Calculated properties

crystal & symmetry & system & functional & result & experiment \\
\hline
ordered CuGa₀.₅Al₀.₅Se₂ & #82 & +5.4% [110]/[001] shear strain & HSE06 & calculated smallest valence-to-conduction band gap at the same k-point 1.689 eV; strain energy per atom 8.402 meV per atom; shear component of the stress tensor 2.256 GPa & - \\
C₃Si₂Ti & #156 & -3% [0001] uniaxial strain, lateral dimensions fixed & PBEsol & calculated smallest valence-to-conduction band gap at the same k-point 1.334 eV & - \\
33R-CSi & - & -1% (11-20) biaxial strain & HSE06 & calculated smallest valence-to-conduction band gap at the same k-point 4.119 eV & unstrained CSi (cubic, F-43m): smallest direct gap 6.0 eV (300 K) \\
CsH₆IrSr & #216 & constrained to the CsBaIrH₆ lattice & DD-r²SCANH & calculated smallest valence-to-conduction band gap at the same k-point 5.622 eV & - \\
Pb3Sc4O9 & R-3 & on the lattice of Ba3Sc4O9 & PBEsol & calculated smallest valence-to-conduction band gap at the same k-point 2.394 eV & - \\
Ag₂CdSSnTe₃ & #8 & - & evGW0@r²SCAN & calculated smallest valence-to-conduction band gap at the same k-point 0.486 eV & - \\
GaSeCl & P21/m & on the lattice of GaSCl & HSE06+D3 & calculated smallest valence-to-conduction band gap at the same k-point 3.580 eV & - \\
Br₃CsPd & #12 & +4.5% (100) biaxial strain & HSE06 & calculated smallest valence-to-conduction band gap at the same k-point 2.614 eV & - \\
CaSb2S3O & Cm & - & HSE06 & calculated smallest valence-to-conduction band gap at the same k-point 2.206 eV & - \\
Cs₃IO & #221 & - & HSE06 & calculated smallest valence-to-conduction band gap at the same k-point 1.595 eV & - \\
GaInO₄Zn & #160 & +3% [0001]/[11-20] shear strain & GW (G₀W₀@r²SCAN) & calculated smallest valence-to-conduction band gap at the same k-point 3.091 eV & unstrained GaInO4Zn (R-3m): band gap 3.5 eV (single crystal) \\
ordered Sc₀.₇₅In₀.₂₅N & #221 & - & mBJ & calculated smallest valence-to-conduction band gap at the same k-point 1.702 eV & - \\
Cd5MgS4Se2 & P-3m1 & - & HSE06 & calculated smallest valence-to-conduction band gap at the same k-point 1.052 eV & - \\
ordered Sn₀.₅Si₀.₅S₂ & #82 & - & r2SCAN & calculated smallest valence-to-conduction band gap at the same k-point 2.759 eV & - \\
BSiPN4 & R3 & +4.5% biaxial strain in the (10-10) plane, other dimensions held & sX-LDA & calculated smallest valence-to-conduction band gap at the same k-point 5.311 eV & - \\
ordered Cd₀.₅Zn₀.₅O & #26 & - & evGW@r²SCAN & calculated smallest valence-to-conduction band gap at the same k-point 1.200 eV & - \\
SiTe & #36 & - & rev-vdW-DF2 & calculated smallest valence-to-conduction band gap at the same k-point 0.397 eV & - \\
KNaNb2O6 & R3m & - & HSE06 & calculated smallest valence-to-conduction band gap at the same k-point 3.711 eV & - \\
La3LuO6 & P3m1 & - & WC & calculated smallest valence-to-conduction band gap at the same k-point 3.854 eV & - \\
Ca₃Hf₂O₉Pb & #164 & - & r²SCAN+rVV10 & calculated smallest valence-to-conduction band gap at the same k-point 3.700 eV & - \\
2H delafossite AgAlO₂ & - & -1% (0001) biaxial strain & GLLB-SC & calculated smallest valence-to-conduction band gap at the same k-point 3.564 eV & - \\
Ag₂MgS₄Si & #121 & under 2 GPa pressure & RS-DDH+SOC & calculated smallest valence-to-conduction band gap at the same k-point 3.053 eV & - \\
CdO & #87 & uniaxial strain ∥ [100]: +2.4% & DD-r²SCANH & calculated smallest valence-to-conduction band gap at the same k-point 2.120 eV & CdO (Fm-3m): smallest direct gap 2.26 eV (polycrystal, optical, degenerate n-type, annealed at 900 C, Burstein-shifted, photocurrent spectroscopy) \\
C₄Si₃Ti & #115 & under 16 GPa pressure & HSE06 & calculated smallest valence-to-conduction band gap at the same k-point 2.204 eV & - \\
ordered PbS₀.₂Se₀.₄Te₀.₄ & #107 & - & PBEsol & calculated smallest valence-to-conduction band gap at the same k-point 0.370 eV & - \\
c-BN & - & +0.8% (110) biaxial strain & DD-r²SCANH & calculated smallest valence-to-conduction band gap at the same k-point 11.18 eV & BN (hexagonal (layered), P63/mmc): smallest direct gap 6.42 eV (film, 300 K, photocurrent excitation spectroscopy) \\
tetragonal LaVO4 & I41/amd & - & mTASK & calculated smallest valence-to-conduction band gap at the same k-point 4.281 eV & - \\
ferroelectric orthorhombic HfO₂ & - & -3% [010] uniaxial strain, lateral dimensions fixed & PBEsol & calculated smallest valence-to-conduction band gap at the same k-point 4.446 eV & unstrained HfO2 (monoclinic, P21/c): smallest direct gap 5.61 eV (powder, 300 K, diffuse reflectance) \\
Al4GaN5 & Immm & -1.2% biaxial strain in the (001) plane & HLE16 & calculated smallest valence-to-conduction band gap at the same k-point 3.838 eV & - \\
half-Heusler RhSnTa & - & - & PBE0 & calculated smallest valence-to-conduction band gap at the same k-point 2.795 eV & - \\
BiO₆SbSr & #149 & +3% [11-20] uniaxial strain, lateral dimensions fixed & PBEsol & calculated smallest valence-to-conduction band gap at the same k-point 1.762 eV & - \\
ordered K₀.₅Rb₀.₅NaSe & #99 & - & DSH & calculated smallest valence-to-conduction band gap at the same k-point 3.971 eV & - \\